Compound & Symmetry & Case & lab value & Theory & Remark & Result \\
\hline
Hf$_{5}$Zr$_{3}$Si$_{8}$ & C2, monoclinic & - & - & DFT (PBE) & - & mean atomic volume 17.3 Å3/atom \\
TaSiAs & P4/nmm, tetragonal & - & TaSiAs (P4/nmm): highest zone-centre phonon = 420 cm⁻¹ (nanostructure, Raman) & DFT (PBE) & without LO-TO splitting & top zone-centre optical mode 406 cm⁻¹ \\
PbSi$_{3}$C$_{3}$Sn & P3m1, trigonal & - & - & r2SCAN+rVV10 & doubtful: it includes the strain energy of another functional's geometry & E$_{form}$ 0.39 eV atom⁻¹ \\
YGaO$_{3}$ & R$\bar{3}$c, rhombohedral & keeping the YAlO$_{3}$ lattice & - & DFT (LDA) & - & calculated E$_{g}$ 4.80 eV \\